Simulation summary

Cu2ZrSTe2 (space group P-1)
functional: HSE06
calculated widest gap in the density of states around EF: 0.827 eV
calculated ε(lowest unoccupied) − ε(highest occupied): 0.827 eV

In5Ga3Te2Se6 (space group P1), Cl atom occupying a Se lattice site (site 3 of 6), 1 out of 12
functional: vdW-DF-cx
calculated widest gap in the density of states around EF: 0.466 eV
calculated ε(lowest unoccupied) − ε(highest occupied): 0.000 eV

NaCaIrH6 (space group F-43m)
functional: r²SCANh
calculated widest gap in the density of states around EF: 4.629 eV
calculated ε(lowest unoccupied) − ε(highest occupied): 4.629 eV

chalcopyrite CuBS2
functional: vdW-DF-C09
calculated widest gap in the density of states around EF: 1.754 eV
calculated ε(lowest unoccupied) − ε(highest occupied): 1.754 eV
measured: optical gap 3.61 eV (at an unstated temperature, by diffuse reflectance, on a powder)

Mg3Nb6O11 (space group P-3m1), Be atom occupying a Mg lattice site (4-fold site), 1 out of 9
functional: HSE06
calculated widest gap in the density of states around EF: 1.231 eV
calculated ε(lowest unoccupied) − ε(highest occupied): 1.231 eV

YHBrI, sheet
functional: HSE06
calculated widest gap in the density of states around EF: 4.422 eV
calculated ε(lowest unoccupied) − ε(highest occupied): 4.422 eV

MgZrTa2O8 (space group P2), F atom occupying an O lattice site (site 2 of 4), 1 out of 16
functional: HSE06
calculated widest gap in the density of states around EF: 4.089 eV
calculated ε(lowest unoccupied) − ε(highest occupied): 1.282 eV
M_tot per cell: 1 μ_B

Al6As5Sb (space group R3), neutral Sb-on-As antisite (site 3 of 3), 48-atom cell
functional: HSE06
calculated widest gap in the density of states around EF: 2.002 eV
calculated ε(lowest unoccupied) − ε(highest occupied): 2.002 eV

NaAlPb2O6 (space group R3)
functional: PBEsol
calculated widest gap in the density of states around EF: 0.649 eV
calculated ε(lowest unoccupied) − ε(highest occupied): 0.649 eV

cotunnite HfO2 (space group Pnma)
functional: PBEsol+U
calculated widest gap in the density of states around EF: 3.243 eV
calculated ε(lowest unoccupied) − ε(highest occupied): 3.243 eV
measured: HfO2 (P21/c): band gap 5.9 eV

Mg6CdZnO8 (space group Cmmm), neutral O vacancy (next to 5 Mg and 1 Zn), 32-atom cell
functional: HSE06
calculated widest gap in the density of states around EF: 2.524 eV
calculated ε(lowest unoccupied) − ε(highest occupied): 2.524 eV

YAlGeO5 (space group Pbam), Ga atom occupying a Ge lattice site, 1 out of 4
functional: HSE06
calculated widest gap in the density of states around EF: 5.282 eV
calculated ε(lowest unoccupied) − ε(highest occupied): 0.000 eV
M_tot per cell: 1 μ_B
maximum spin magnetic moment on a single atom: 0.380 μ_B